DFT results

Compound & Symmetry & System & Method & Remark & Result & observed \\
\hline
O6PbSn2Sr & I-42m & - & MN15-L & - & hole mass (harmonic mean over directions) 1.319 m_e; median energy of the optical transitions 8.335 eV & - \\
Co2FeRu5 & Cmmm & - & r2SCAN meta-GGA & not the ground state & computed band gap 0.00 eV & - \\
SrMn2F6 & P-31m & - & LMBJ & - & largest spin moment on one atom 4.698 μB & - \\
SSb2Te2 & Cm & - & DFT-LDA & doubtful: it includes the strain energy of another functional's geometry & energy of formation -0.11 eV/atom & - \\
InGaSSe & Pmn21 & +1% biaxial strain in the (001) plane & DFT-LDA & doubtful: it relaxed to a cell whose proportions differ from the given one's by over 8% & mean electron mass 0.21 m_e & - \\
As6Ga4In3P & Cm & - & DFT (PBEsol) & doubtful: the gap is so narrow that the bands may be crossed or inverted & computed smallest direct gap 0.058 eV & - \\
CrF2O & P4/mmm & - & DFT-LDA & not the ground state & energy of formation -2.44 eV/atom & - \\
Ag2HgGeSe4 & Pmn21 & +1% biaxial strain in the (001) plane & HSE06 hybrid DFT & - & computed smallest direct gap 0.575 eV & - \\
Zr2IrNi3Si4 & P-4m2 & - & SG4 & - & volume 13.8 Å³/atom & - \\
Au5Cu & P-62m & - & DFT-LDA & - & energy of formation 0.02 eV/atom & - \\
AlGaNi4Ti2 & P4/mmm & - & HSE06 hybrid DFT & doubtful: it relaxed to a cell whose proportions differ from the given one's by over 8% & computed band gap 0.00 eV & - \\
O4SnV & Pmn2_1 & - & DFT (PBEsol) & - & net moment 0.17 μB/atom & - \\
monoclinic benzene (C6H6) & P21/c & -1.5% biaxial strain in the (001) plane & HSE06+BSE & - & binding energy of the lowest direct exciton 2.194 eV; refractive index at 589 nm with excitons 1.896 & - \\
Ta3Co7FeAl & P3m1 & - & PET-OMat-S (machine-learned potential) & - & energy of formation -0.26 eV/atom & - \\
NbS (niobium monosulfide) & P-6m2 & [1-100] axis strained uniaxially by +0.75% & SCAN+rVV10 & - & volume 15.5 Å³/atom & unstrained NbS (P-6m2): volume = 15.55 Å³/atom (diffraction) \\
Al2Ga5P3Sb4 & R3m & +3% equibiaxial strain in (0001) & r2SCAN meta-GGA & - & lattice constant a 4.267 Å; lattice constant c 70.14 Å; density 4.427 g/cm³; mean distance to the nearest neighbour 2.506 Å; shortest distance from Sb to its first shell of neighbours 2.627 Å; longest distance from Sb to its first shell of neighbours 2.657 Å & - \\
CMo2N2Ta & P3m1 & - & DFT (PBEsol) & - & volume 10.3 Å³/atom & - \\
stishovite (SiO2) & P42/mnm & - & rigid-ion Morse (force field) & - & energy relative to the Fd-3m structure 184.9 meV/atom & - \\
La2NiSn & Pnma & - & SevenNet-0 (machine-learned potential) & doubtful: it relaxed to a cell whose proportions differ from the given one's by over 8% & shear modulus (Hill average) 10.35 GPa; Young's modulus (Hill average) 28.84 GPa; Poisson's ratio (Hill average) 0.393; longitudinal speed of sound in a polycrystal 2.966 km/s; transverse speed of sound in a polycrystal 1.245 km/s; elastic Debye temperature 137.6 K & - \\
CrRaS2 & P4/nmm & +1.5% equibiaxial strain in (001) & HSE06 hybrid DFT & - & net moment 1.00 μB/atom & - \\
B2CaTe4 & I4/m & - & MS2 & - & mean electron mass 0.47 m_e & - \\
BiCo2GaNb2 & I-42d & - & vdW-DF2 & - & energy of formation -0.11 eV/atom & - \\
C4H16Cl6N2Pt & Immm & [100] axis strained uniaxially by -0.8% & DFT-LDA & - & computed smallest direct gap 2.027 eV & - \\
β-gallium selenide & P6_3/mmc & - & r²SCAN-L & - & computed band gap 1.37 eV & band gap = 2.04 eV (hexagonal) \\
Cd7Ir3 & Im-3m & - & DFT-LDA & - & density of states within about 0.4 eV of the Fermi level 0.493 states/eV per atom & - \\
Au6InPt & I4/mmm & - & MS0 & - & volume 16.9 Å³/atom & - \\
BaNbS3 & Pm-3m & - & HSE06 hybrid DFT & doubtful: it includes the strain energy of another functional's geometry & energy of formation -1.59 eV/atom & - \\
Ba2CdN2 & I4/mmm & [110] axis strained by +1%, remaining dimensions unchanged & HSE06@PBE & - & computed band gap 1.12 eV & - \\
AgAuCu2In2 & P3m1 & - & PET-OMat-S (machine-learned potential) & without LO-TO splitting & top optical phonon 169 cm-1 & - \\
Nb3Pd2Ti3 & R32 & - & PET-OMat-S (machine-learned potential) & - & lowest optical phonon at the zone centre (negative if imaginary) 109.4 cm⁻¹ & - \\
BiMnO3 (bismuth manganite) & C2/c & antiferromagnetic order between adjacent (100) planes & DFT (PBEsol) & doubtful: the gap is so narrow that the bands may be crossed or inverted & computed band gap 0.09 eV & BiMnO3 (monoclinic distorted perovskite, C2/c): band gap = 0.9 eV (powder, soft X-ray emission and absorption) \\
GeHfTa & I4/mmm & - & DFT (PBEsol) & - & volume 17.9 Å³/atom & - \\